Computed values

MnPdSb (I$\bar{4}$m2, #119), in the unit cell of CuMnSb | GGA-PBEsol | density of states within about 0.4 eV of the Fermi energy 0.474 states/eV per atom | highest spin moment of any atom 3.785 Bohr magnetons [observed: unstrained MnPdSb (F-43m): ordered moment = 3.95 μB (for Mn, XMCD sum rules)]
Se$_{7}$Ta$_{2}$TeW$_{2}$ (Pm, #6) | DFT-LDA | density of states within about 0.4 eV of the Fermi energy 0.451 states/eV per atom
As$_{2}$Mn$_{2}$Sr (P$\bar{3}$m1, #164), ferromagnetic | GGA-PBEsol | density of states within about 0.4 eV of the Fermi energy 0.814 states/eV per atom | spin polarisation of the electronic states near the Fermi level -8.44 % | highest spin moment of any atom 2.372 Bohr magnetons [observed: As2Mn2Sr (trigonal CaAl2Si2-type, P-3m1): ordered moment = 3.6 μB (for Mn, neutron diffraction)]
HfNb$_{2}$O$_{8}$Zr (Pm, #6) | GGA-PBE (remark: doubtful) | density of states within about 0.4 eV of the Fermi energy 0.426 states/eV per atom
CNTa$_{4}$ (P312, #149), biaxially strained by +1.6% in the (11$\bar{2}$0) plane | GGA-PBEsol | density of states within about 0.4 eV of the Fermi energy 0.326 states/eV per atom | total energy per atom referenced to zero strain 10.04 meV/atom | mean in-plane stress σ$_{∥}$ (positive = tensile) 7.598 GPa
Pb2SiGe3 (P3m1) | GGA-PBE | density of states within about 0.4 eV of the Fermi energy 0.323 states/eV per atom
MnFe2Pd4Ni5 (Pmm2), -1% biaxial strain in the (001) plane | r²SCAN | density of states within about 0.4 eV of the Fermi energy 0.549 states/eV per atom | spin polarisation of the electronic states near the Fermi level -49.32 % | highest spin moment of any atom 3.746 Bohr magnetons
NbWMo2Ge8 (Pmmm), +1% uniaxial strain along [100] | GGA-PBE | density of states within about 0.4 eV of the Fermi energy 0.313 states/eV per atom | total energy per atom referenced to zero strain 0.974 meV/atom | applied uniaxial stress (σ > 0 for tension) 2.011 GPa